When a sheet of CoCl2 (+3.6% biaxial strain in its plane) is calculated with LDA, the lowest optical phonon at the zone centre (negative if imaginary) is 149.9 cm⁻¹. We ran PET-OMAD-S (machine-learned potential) on tetragonal Sn3Ge (No. 115) (-2.4% isotropic strain within the (001) plane) and found that its lowest optical phonon at the zone centre (negative if imaginary) is 36.61 cm⁻¹. We ran PET-MAD-S 1.6+D3(BJ) (machine-learned potential) on rhombohedral GaIn4N5 (No. 160) and found that its lowest optical phonon at the zone centre (negative if imaginary) is 52.83 cm⁻¹. We ran MACE-MPA-0 (machine-learned potential) on cubic PtHfSi (No. 216) and found that its lowest optical phonon at the zone centre (negative if imaginary) is 174.1 cm⁻¹. When a two-dimensional structure of GaInSe2 (in-plane strain: -0.75%, biaxial) is calculated with PET-MAD-S 1.6+D3(BJ) (machine-learned potential), the lowest optical phonon at the zone centre (negative if imaginary) is 43.33 cm⁻¹. We ran PET-OMAD-S (machine-learned potential) on Ag2GaAlS4 (I-4) (+2.4% biaxial strain in the (001) plane) and found that its lowest optical phonon at the zone centre (negative if imaginary) is 35.70 cm⁻¹. We ran PET-OMat-S (machine-learned potential) on SnSi7 (R3) and found that its lowest optical phonon at the zone centre (negative if imaginary) is 83.58 cm⁻¹. We ran PBEsol on 4H-carborundum ((0001)-plane biaxial strain: -3.6%, cell clamped out of plane) and found that its lowest optical phonon at the zone centre (negative if imaginary) is 186.3 cm⁻¹, its mean electronic relative permittivity is 7.090, its long-wavelength refractive index (mean over directions) is 2.663 and its birefringence (extraordinary less ordinary index) is 0.100. In experiments on SiC (4-layer polytype, P63mc), the size of the birefringence is 0.0543 (doped, at 584 nm, interference fringes in a prism). In experiments on unstrained SiC (4H, P63mc), the electronic permittivity is 6.78 (along c) and the refractive index is 2.6 (300 K, approximate, below the gap and above infrared absorption bands). We ran PET-MAD-S 1.6 (machine-learned potential) on KMg2Ga (F-43m) and found that its lowest optical phonon at the zone centre (negative if imaginary) is 79.05 cm⁻¹. When trigonal Ta2Zr3 (No. 156) is calculated with PET-OMAD-S (machine-learned potential), the lowest optical phonon at the zone centre (negative if imaginary) is -36.09 cm⁻¹. When a two-dimensional structure of WSeTe (in-plane strain: +2%, biaxial) is calculated with Stillinger-Weber (force field), the lowest optical phonon at the zone centre (negative if imaginary) is 130.2 cm⁻¹. When tetragonal Ru2ThSi2 (No. 139) is calculated with PBEsol, the lowest optical phonon at the zone centre (negative if imaginary) is 109.3 cm⁻¹. When cubic disilver oxide is calculated with MACE-MPA-0+D3(BJ) (machine-learned potential), the lowest optical phonon at the zone centre (negative if imaginary) is 27.18 cm⁻¹. We ran SevenNet-0 (machine-learned potential) on tetragonal HfCdCu2O4 (No. 107) and found that its lowest optical phonon at the zone centre (negative if imaginary) is -132.2 cm⁻¹. We ran r2SCAN on TiWAl6 (P4/mmm) and found that its lowest optical phonon at the zone centre (negative if imaginary) is 136.9 cm⁻¹. We ran PBEsol on HfZrO4 (P-4m2) (+1.2% uniaxial strain along [001]) and found that its lowest optical phonon at the zone centre (negative if imaginary) is 88.48 cm⁻¹ and its mean electronic relative permittivity is 5.338. We ran PBE on rhombohedral AlZn (No. 166) and found that its lowest optical phonon at the zone centre (negative if imaginary) is 104.4 cm⁻¹. When trigonal ZnCaMgO3 (No. 156) is calculated with MACE-MPA-0 (machine-learned potential), the lowest optical phonon at the zone centre (negative if imaginary) is 79.24 cm⁻¹. When tetragonal Ga4Na (No. 139) is calculated with AM05, the lowest optical phonon at the zone centre (negative if imaginary) is 48.80 cm⁻¹. When hexagonal zinc silicon nitride (ZnSiN2) (No. 187) is calculated with PET-MAD-S 1.6 (machine-learned potential), the lowest optical phonon at the zone centre (negative if imaginary) is -184.8 cm⁻¹. We ran Stillinger-Weber (force field) on Cd7S4Se3 (R3m) and found that its lowest optical phonon at the zone centre (negative if imaginary) is 33.91 cm⁻¹. When monoclinic Mo3WS5Se3 (No. 6) (uniaxially strained by +3% along [010]) is calculated with PBE+D3(BJ), the lowest optical phonon at the zone centre (negative if imaginary) is 29.52 cm⁻¹, the mean electronic relative permittivity is 13.21 and the long-wavelength refractive index (mean over directions) is 3.634. We ran PBEsol on alpha-plumbic oxide (-1% isotropic strain within the (100) plane) and found that its lowest optical phonon at the zone centre (negative if imaginary) is 70.31 cm⁻¹. We ran non-SCC DFTB (tight binding) on trigonal C2Si (No. 156) (-3.6% isotropic strain within the (0001) plane) and found that its lowest optical phonon at the zone centre (negative if imaginary) is 256.0 cm⁻¹.